| Compound | Symmetry | Case | observed | Functional | Remark | Result |
|---|---|---|---|---|---|---|
| Hf1 N1 Nb1 Si1 | R3m, no. 160 | - | - | DFT (r2SCAN) | - | resistivity–mean free path product in the basal plane 29.62 10⁻¹⁶ Ω m²; c-axis resistivity–mean free path product 43.02 10⁻¹⁶ Ω m² |
| SOD-ZnO | - | - | ZnO (P63mc): volume 11.90 Å³/atom (293 K, diffraction) | PET-OMAD-S (machine-learned potential) | - | average volume per atom 14 Å3/atom |
| Al3 In1 Ni4 | P4/mmm, no. 123 | - | - | DFT-PBEsol | - | lowest optical phonon frequency at Γ (imaginary shown as negative) 92.22 cm-1; 300 K lattice-scattering resistivity in the basal plane 7.001 micro-ohm cm; phonon contribution to the c-axis resistivity at 300 K 9.880 micro-ohm cm; electron-phonon mass enhancement parameter λ 0.323; conduction-electron mean free path at 300 K 14.87 nm |
| As1 Mg2 Ni4 P3 | Amm2, no. 38 | - | - | DFT-PBEsol | without LO-TO splitting | highest optical phonon frequency at Γ 493 cm-1 |
| Al3 B1 Sb4 | P4̄m2, no. 115 | - | - | HSE06@PBE | - | calculated direct gap E_g,dir 0.801 eV |
| As2 S1 Sc3 | Immm, no. 71 | biaxially strained by -3% in the (100) plane, cell otherwise fixed | - | DFT (r2SCAN) | - | elastic strain energy 27.53 meV/atom; direction-averaged in-plane stress σ_ip (positive for tension) -8.059 GPa |
| Cu2 Ni1 | I4/mmm, no. 139 | -1.6% axial strain in the [110] direction | - | DFT-PBEsol | - | average volume per atom 11 Å3/atom |
| As1 Ga1 In4 P4 | I4̄m2, no. 119 | pressurized to 0.5 GPa | - | DFT-PBEsol | - | calculated direct gap E_g,dir 0.463 eV |
| KNa2YCl6 | R3 | - | - | DFT-PBEsol | - | incompressibility 19 GPa |
| Se5 Sn4 Sr1 | Immm, no. 71 | -3% axial strain in the [010] direction | - | PET-OMAD-S (machine-learned potential) | - | average volume per atom 26 Å3/atom |
| Hf1 Pt8 Zr3 | Immm, no. 71 | - | - | hybrid DFT (HSE06) | - | DOS near E_F (about ±0.4 eV) 0.405 states/eV per atom |
| Ge4 Mo1 V1 | C2/m, no. 12 | - | - | DFT (r2SCAN) | - | average volume per atom 15 Å3/atom |
| Ge2 Mg3 Pt1 Zn3 | P6̄2m, no. 189 | - | - | r2SCAN+rVV10 | - | E_f -0.3 eV atom⁻¹ |
| Fe1 Ge1 Ru1 Ti1 | F4̄3m, no. 216 | -1.5% axial strain in the [001] direction | - | PET-OMat-S (machine-learned potential) | - | elastic strain energy 2.803 meV/atom; σ (uniaxial, tension positive) -4.609 GPa |
| tetragonal MnN | - | uniaxial strain ∥ [110]: +3%, transverse dimensions constant | - | PBEsol+DMFT | - | maximum dynamically screened moment of a d shell in the paramagnetic state 3.769 μ_B; largest equal-time local magnetic moment of any d shell 3.936 μ_B |
| Al1 Zn3 | R3̄m, no. 166 | - | - | DFT (r2SCAN) | - | mass per unit volume 6.229 g/cc; average nearest-neighbor distance 2.730 Å; mean bond length between the Zn site and its 12 nearest neighbours 2.761 Å |